First-principles data

According to HSE12s, the (100) surface of Ag2AlBO4 in I-4 (4.8 Å film) has a calculated smallest direct gap of 3.671 eV.
According to HSE06, the (11-20) surface of Mg2CdZnO4 in P3m1 (8.3 Å film) has a calculated smallest direct gap of 2.899 eV.
At the LDA level, a sheet of NbSe2Cl2 in P-1 (1 layer) shows a calculated smallest direct gap of 1.163 eV.
Measurements on bulk KF (Fm-3m) find an optical gap of 9.8 eV (lowest absorption peak). According to HSE06, the (110) face of B2 KF (9.0-Å-thick slab) has a calculated smallest direct gap of 6.255 eV.
At the PBEsol level, the (001) surface of Tl2CO3 in C2/m (6.4 Å film) shows a calculated smallest direct gap of 3.156 eV.
According to HSE06, the (110) face of Ca<sub>2</sub>NH in Fd-3m (8.8-Å-thick slab) has a calculated smallest direct gap of 1.563 eV.
According to rev-vdW-DF2, an isolated sheet of AgPbI<sub>3</sub> in Cmc2<sub>1</sub> (1 ML) has a calculated smallest direct gap of 2.323 eV.
At the r²SCAN+rVV10 level, Sn<sub>2</sub>GeSi in P2<sub>1</sub>/m shows a calculated smallest direct gap of 0.209 eV.
At the HSE06 level, CuGeSiP<sub>3</sub> in Cm (remark: doubtful) shows a calculated smallest direct gap of 0.427 eV.
At the HSE06 level, the (100) face of YZnSbO in P4/nmm (4.0-Å-thick slab) shows a calculated smallest direct gap of 1.088 eV.
At the HSE06 level, the (100) face of Na<sub>2</sub>AgPO<sub>4</sub> in I-42m (7.2-Å-thick slab) shows a calculated smallest direct gap of 1.516 eV.
According to evGW0@r²SCAN, PbZnTe<sub>2</sub> in P3m1 has a calculated smallest direct gap of 0.981 eV.
At the HSE06+D3 level, an isolated sheet of BSe in R3m (4 ML) shows a calculated smallest direct gap of 3.839 eV.
In experiments on bulk BaCeO3 (Pnma), the optical gap is 3.1 eV (powder, onset of absorption edge, air-annealed, optical transmission). At the HSE06 level, the (11-20) face of rhombohedral perovskite BaCeO<sub>3</sub> (6.2-Å-thick slab) shows a calculated smallest direct gap of 4.169 eV.
At the HISS level, the (010) face of Ag<sub>2</sub>SnTe<sub>3</sub> in Fdd2 (20.3-Å-thick slab) shows a calculated smallest direct gap of 0.951 eV.
At the HSE06 level, Pb3SnSe4 in P4/mmm shows a calculated smallest direct gap of 0.224 eV.
At the HSE06 level, the (010) surface plane of AuClTe2 in Cm (4.0 Å film) (remark: doubtful) shows a calculated smallest direct gap of 0.923 eV.
At the SCAN+rVV10 level, MgY<sub>2</sub>Te<sub>4</sub> in C2/m shows a calculated smallest direct gap of 1.389 eV.
According to HSE06+D3(BJ), a sheet of HfTiSnS6 in Cm (3 layers) has a calculated smallest direct gap of 1.693 eV.
At the optB88-vdW level, an isolated sheet of Y<sub>2</sub>CBr<sub>2</sub> in R-3m (1 ML) shows a calculated smallest direct gap of 0.945 eV.
According to HSE03, the (010) face of HfSn<sub>2</sub>SiO<sub>8</sub> in Immm (9.8-Å-thick slab) has a calculated smallest direct gap of 2.441 eV.
According to HSE06, the (010) surface of HgTl2SnI4 in C2/m (7.0 Å film) has a calculated smallest direct gap of 2.186 eV.
According to HSE06, the (001) face of TiSnS<sub>4</sub> in P2<sub>1</sub>/c (9.1-Å-thick slab) has a calculated smallest direct gap of 1.052 eV.
According to HSE06, In<sub>2</sub>TeMoO<sub>8</sub> in Cmmm has a calculated smallest direct gap of 1.003 eV and a hole mass (harmonic mean over directions) of 0.255 m_e.